Computed values

With DFT-HSE06, we obtain for a (001) slab of GaInS₃ in C2/m (film thickness 14.0 Å) a calculated minimum direct energy gap of 0.782 eV. In the lab, bulk GaInS3 (P61) shows a band gap of 2.73 eV (imaging spectroscopic ellipsometry). Calculations on a neutral Mo vacancy in TiNb2MoN4 in P2/m (32-atom cell, from the pure elements) with DFT-PBEsol yield a defect formation enthalpy ΔHf of 2.23 eV. Calculations on BiSbSeTe₂ in P2₁/m with PBE+D3(BJ) yield an E_f of -0.22 eV per atom. Calculations on AlAg in Pmmn (-1.2% biaxial strain in the (010) plane) with RPBE yield a density of states N(E) averaged over approximately EF ± 0.4 eV of 0.274 states/eV per atom. With PW91, we obtain for the neutral point defect V(Se) in a sheet of HfSSe (36-site supercell) (remark: doubtful) a WF of 4.83 eV. Calculations on a (010) film of TiMo (about 12 Å thick ({110} on the underlying cubic axes), with Ni for the outermost Ti) with DFT-PBEsol (remark: doubtful) yield a WF of 4.27 eV. Calculations on a (112̄0) slab of ordered Sc₀.₅Al₀.₅N in R3̄m (film thickness 4.5 Å) with DFT (LDA) yield a CBM depth below vacuum of 3.74 eV. Calculations on a (112̄0) slab of SnPbSe₂ in R3̄m (film thickness 17.3 Å) with r2SCAN+rVV10+SOC (remark: doubtful: it includes the strain energy of another functional's geometry) yield a surface energy of 0.41 J m⁻². Calculations on a (110) film of ScTaGaAl (about 7 Å thick (on the ordered crystal's own axes), with In for the outermost Al) with DFT (LDA) yield a WF of 4.36 eV. Calculations on AlBCO in P3m1 with rev-vdW-DF2 yield a softest optical mode frequency at q = 0 (negative if unstable) of 135.6 cm-1. With DFT-r2SCAN, we obtain for a (110) slab of CuAu-type BiLi (film thickness 14.2 Å) a calculated energy gap of 0.00 eV. In the lab, bulk BiLi (P4/mmm) shows a band gap of 0 eV (a metal, no gap). With SevenNet-0 (machine-learned potential), we obtain for AlScBiLaO₆ in I4̄ a V/N of 12.2 Å^3/atom. With DFT-PBEsol, we obtain for Zn₆TeS₂Se₃ in C2 a hole eff. mass (directional harmonic avg.) of 0.258 m0 and a mixing energy relative to Zn₂SSe and Zn₂TeSe in the P4̄m2 structure of 4.739 meV per atom. Calculations on Ti₄N₄Cl₃Br in Fmm2 with r2SCAN+D3(BJ) yield a V/N of 17.0 Å^3/atom. Calculations on a (112̄0) slab of B₄N₂PAs in P3m1 (film thickness 7.4 Å) with DFT-r2SCAN (remark: doubtful: the cells may differ in a second way, such as a distortion that only some of them made, so their differences needn't come from the stated change) yield a valence band maximum below the vacuum level of 4.62 eV. Calculations on the neutral point defect V(Zn) (site 3 of 4) in Zn₄CdMgO₆ in P3m1 (36-site supercell) with DFT-PBE yield an average outward displacement of the defect's nearest neighbors of 0.335 Å and a maximum displacement of a host atom from its unrelaxed position of 0.378 Å. With DFT-PBEsol, we obtain for BiNa in P4/mmm a lattice parameter along the a axis of 3.400 Å and a c of 4.811 Å. Experimentally, BiNa (P4/mmm) has a = 3.46, c = 4.8 Å (powder). Calculations on a (110) slab of NbHfC₂ in P4/mmm (film thickness 4.6 Å) with DFT-PBE yield a WF of 3.17 eV. With PBE+D3, we obtain for Al₃Ga₂InN₆ in P31m a V/N of 11.6 Å^3/atom. Calculations on a (010) slab of Ni₂Fe₃ in Fmmm (film thickness 3.8 Å) with DFT-PBEsol yield a surface energy of 2.61 J m⁻². Calculations on a neutral Cl vacancy in vacancy-ordered double perovskite Rb2TeCl6 in Fm-3m (36-atom cell) with DFT-PBE yield an average outward displacement of the defect's nearest neighbors of -0.339 Å and a maximum displacement of a host atom from its unrelaxed position of 0.339 Å. With DFT-PBE, we obtain for a (110) slab of rock-salt hafnium carbide in Fm3̄m (film thickness 8.2 Å) a surface energy of 3.58 J m⁻². In the lab, HfC (phase not stated) shows a mean surface energy of 1.825 J/m² (1773 K, multiphase equilibrium). With DFT-PBEsol, we obtain for ordered Mg₀.₅Zn₀.₅ in Pmma (remark: doubtful: the cell and its end members may not have kept one structure) an enthalpy of mixing ΔH_mix with respect to pure P63/mmc magnesium and P63/mmc zinc of -66.39 meV per atom. Calculations on a (010) slab of AlGaIn₂As₃P in Cm (film thickness 6.2 Å) with DFT-PBEsol yield a surface energy of 0.71 J m⁻².